As measured, unstrained BaMnGe (P4/nmm) has a volume of 26.93 Å³/atom (diffraction). Calculations on BaMnGe (P4/nmm) (-1% biaxial strain in the (100) plane) with PET-OMat-S (machine-learned potential) yield a volume per atom of 29.3 Å³/atom.
Calculations on LiAgPb2Br6 (R3, rhombohedral) (at the lattice parameters of LiAgPb2Cl6) with PBEsol yield a lowest zone-center optical phonon frequency (negative if imaginary) of 36.50 cm⁻¹, an average high-frequency dielectric constant of 5.726, a long-wavelength refractive index n∞ averaged over polarisation directions of 2.393 and a linear birefringence (e-ray index minus o-ray index) of -0.103.
When unstrained Mn3Ge (Pm-3m) is measured, the ordered moment is 0.87 μB (powder, for Mn, saturation magnetisation per Mn). With WC, we obtain for Cu3Au-type Mn3Ge (under uniaxial strain of +2.4% in the [001] direction, other dimensions fixed) a density of states within about 0.2 eV of the Fermi energy of 1.135 states/eV per atom, an average Fermi velocity of 1.382 10⁵ m/s, a spin polarization near EF of -57.54 % and a largest local magnetic moment (spin contribution) of 2.387 μ_B.
With MACE-MPA-0 (machine-learned potential), we obtain for BaNbNiAs2 (I-4m2, tetragonal) a lowest zone-center optical phonon frequency (negative if imaginary) of 69.54 cm⁻¹.
With PBEsol, we obtain for MgCdZnO3 (Imm2, orthorhombic) a volume per atom of 13.1 Å³/atom.
Calculations on Hf2PtSi2 (Immm, orthorhombic) with PBEsol yield an E_form of -1.02 eV/atom.
Calculations on Ra2ZrSnO6 (Fm-3m, cubic) ((001) biaxial strain, ε = +2%) with PBEsol yield a static dielectric constant κ of 29.2.
Measurements on LiIrGa2 (Fm-3m) find a volume of 13.53 Å³/atom (diffraction). Calculations on LiIrGa2 (Fm-3m, cubic) with PBEsol yield a volume per atom of 13.6 Å³/atom.